First-principles data

| compound | space group | system | method | remark | result | measured |
|---|---|---|---|---|---|---|
| MnNiSeS | Pmm2 | +2% uniaxial strain along [010] | r²SCAN+rVV10 | - | density of states within about 0.2 eV of the Fermi level 0.501 states/eV per atom; mean Fermi velocity 3.297 10⁵ m/s; energy relative to the unstrained cell 2.864 meV/atom; uniaxial stress, positive in tension 2.774 GPa | - |
| nitrogen | P21 | at 2 GPa | B1WC | - | computed band gap 8.41 eV | N2 (Pa-3): optical gap 8.5 eV (film, 6 K, VUV absorption) |
| CrAs2 | Pa-3 | - | r2SCAN meta-GGA | - | computed band gap 0.00 eV | - |
| SrCaAsN | Cmcm | - | r2SCAN meta-GGA | - | volume 21.8 Å³ per atom | - |
| C3H3N7S3 | P-1 | at 3 GPa | HSE06+D3 | - | longest distance from H to its first shell of neighbours 1.091 Å; change in volume -16.25 % | - |
| Sc4AuAg2Al | R-3m | - | HSE06 hybrid DFT | - | lowest optical phonon at the zone centre (negative if imaginary) 44.76 cm⁻¹ | - |
| TiWS2Se2 | P-3m1 | - | rVV10 | - | bulk modulus 50 GPa | - |
| C10H6Tl2F4N4 | C2/m | at 2 GPa | DFT-LDA | - | computed smallest direct gap 1.634 eV | - |
| Pb4Sb6S13 | P1 | at 0.5 GPa | HSE06 hybrid DFT | - | computed smallest direct gap 1.568 eV | - |
| TiVS2 | P-31m | - | RPA@r²SCAN | - | formation energy -1.35 eV per atom | - |
| AgHgSI | Pmma | +2.4% biaxial strain in the (001) plane, other dimensions held | LMBJ | - | electron effective mass 0.38 electron masses | - |
| K3NaAg2SbBi | Imm2 | - | MN12-SX | - | computed band gap 1.36 eV | - |
| CS14 | R-3m | at 1 GPa | HSE06+D3 | doubtful | electron effective mass 0.57 electron masses | - |
| Hf3Al | Pm-3n | - | DFT (PBEsol) | - | density of states within about 0.2 eV of the Fermi level 0.973 states/eV per atom; shear modulus (Hill average) 59.98 GPa; Young's modulus (Hill average) 153.2 GPa; elastic constant C11 222.9 GPa; elastic constant C12 60.47 GPa; elastic constant C44 48.89 GPa | - |
| ordered Ga0.125Al0.875Sb0.25As0.75 | Pm | - | OFR2 | doubtful: it includes the strain energy of another functional's geometry | formation energy -0.43 eV per atom | - |
| Pb2ZnO2Cl2 | C2/m | -1.5% biaxial strain in the (001) plane | rev-vdW-DF2 | - | energy relative to the unstrained cell 3.134 meV/atom; mean in-plane stress, positive in tension -1.577 GPa | - |
| Fe4CoAl5 | P4/mmm | - | MACE-MPA-0 (machine-learned potential) | - | bulk modulus 155 GPa | - |
| lutetium tantalate | I41/amd | - | r2SCAN meta-GGA | - | electron effective mass 0.57 electron masses | - |
| Co5RuAl6 | Cmmm | on the lattice of Rh5RuAl6 | r2SCAN meta-GGA | - | elastic Debye temperature 567.7 K | - |
| YIn2Hf3C5N | P1 | - | optPBE-vdW | doubtful: it includes the strain energy of another functional's geometry | formation energy -0.24 eV per atom | - |
| NaIn3P2Te2 | P-4m2 | - | HSE06 hybrid DFT | - | computed band gap 1.26 eV | - |
| Ba2RuBiO6 | Fm-3m | - | HSE03 | not the ground state | magnetic moment 0.30 μB per atom | - |
| Ag4Au5Zn | P2/m | +0.5% uniaxial strain along [100] | PET-MAD-S 1.6 (machine-learned potential) | - | energy relative to the unstrained cell 0.073 meV/atom; uniaxial stress, positive in tension 0.266 GPa | - |
| Pb2ZrSnO6 | Pmm2 | +2% biaxial strain in the (001) plane, other dimensions held | DFT (PBEsol) | - | energy relative to the unstrained cell 11.57 meV/atom; mean in-plane stress, positive in tension 6.283 GPa | - |